Calculated properties

According to r2SCAN, MgScCu2 (Fm-3m, No. 225) ((111) biaxial strain, ε = -1%) has a volume of 15.8 Å³ per atom.
At the PBEsol+D3(BJ) level, zinc carbodiimide (R-3m, No. 166) shows a volume of 10.3 Å³ per atom. In experiments on ZnCN2 (I-42d), the volume is 13.16 Å³/atom (293 K, diffraction).
According to EAM (force field), PtAu4 (I4/m) (+0.75% biaxial strain in the (100) plane) has a volume of 17.5 Å³ per atom.
At the r2SCAN level, Li2CaMgBr6 (R3, No. 146) shows a volume of 26.1 Å³ per atom.
According to HSE06, K2HgGeSe4 (I-42m) has a volume of 28.6 Å³ per atom.
At the sX-LDA level, ordered Sn0.5Ge0.5S2 (I-4, No. 82) ((100) biaxial strain, ε = +3%) shows a volume of 25.3 Å³ per atom.
At the r²SCAN+rVV10 level, HfTi2N2 (Immm, No. 71) shows a volume of 12.2 Å³ per atom.
At the r²SCAN+SOC level, Ta5W3 (P4/mmm, No. 123) shows a volume of 17.1 Å³ per atom.
According to PBEsol, IrAl2 (P-62m, No. 189) has a volume of 14.4 Å³ per atom.
At the PBEsol level, Cd5ZnS6 (P3m1) shows a volume of 23.8 Å³ per atom.
According to r²SCAN+SOC, Rh2PtCu3 (Pm) has a volume of 13.0 Å³ per atom.
According to PET-MAD-S 1.6 (machine-learned potential), lead monosulfide (R3m, No. 160) has a volume of 31.7 Å³ per atom. As measured, PbS (Fm-3m) has a volume of 25.91 Å³/atom (150 K, diffraction).